Simulation summary

HSE06 run on monoclinic hexaindium heptasulfide [P2₁/m, No. 11], +1.6% strain applied along the [010] axis finished: calculated smallest direct gap = 0.821 eV [experiment: unstrained In6S7 (P21/m): band gap 0.75 eV (intrinsic dark conductivity)]
PBEsol run on rhombohedral Sn₃Si₂ [R3̄m, No. 166] finished: volume = 28.4 Å³ per atom